Relaxed structures from a DFT study of interstitial As in AlP (F-43m)

They can include metastable forms and reference structures, such as a clean host or a free molecule. Learned potentials proposed many of the starting structures, and made any amorphous part.

A periodic cell (Al27AsP27, charge +2, net moment 1 μB), relaxed in r2SCAN with forces of up to 0.12 eV/Å left:
55
Lattice="-8.2175 0 8.2175 0 8.2175 8.2175 -8.2175 8.2175 0" pbc="T T T"
As -7.617 7.557 0.54
Al -0.026 2.719 2.699
Al -5.393 2.796 2.729
Al -8.085 5.461 2.755
Al -11.068 8.216 2.961
P -4.006 4.144 4.095
P -6.778 6.886 4.12
P -9.557 9.586 4.118
Al -8.106 2.787 5.433
Al -5.405 5.484 5.441
Al -5.424 0.088 5.464
Al -10.916 5.484 5.461
Al -8.18 8.216 5.487
Al -10.885 10.987 5.49
P -6.777 4.152 6.827
P -9.557 6.856 6.824
P -12.255 9.616 6.828
P -6.813 9.605 6.832
P -3.966 6.918 6.907
P -9.53 12.359 6.877
Al -5.463 2.706 8.147
Al -10.943 2.905 8.125
Al -13.61 5.5 8.196
Al -8.178 5.507 8.185
Al -10.899 8.234 8.199
Al -5.49 8.233 8.211
Al -8.169 10.951 8.223
Al -2.146 8.185 8.285
Al -11.041 13.501 8.256
P -3.969 9.556 9.518
P -6.767 12.331 9.545
P -9.545 4.141 9.552
P -12.268 6.882 9.56
P -6.82 6.863 9.572
P -15.01 9.597 9.565
P -9.549 9.609 9.577
P -12.409 12.236 9.621
P -9.943 14.804 9.919
Al -10.893 5.526 10.918
Al -13.633 8.226 10.934
Al -8.167 8.255 10.931
Al -5.519 5.457 10.954
Al -10.912 10.958 10.952
P -9.538 6.894 12.3
P -12.342 9.636 12.282
P -6.77 9.634 12.275
P -15.115 12.316 12.305
P -9.536 12.331 12.317
P -12.418 15.017 12.389
Al -10.937 8.3 13.552
Al -8.21 5.51 13.685
Al -13.707 10.978 13.658
P -9.653 9.711 14.96
P -12.344 12.365 14.993
P -14.912 15.061 14.966
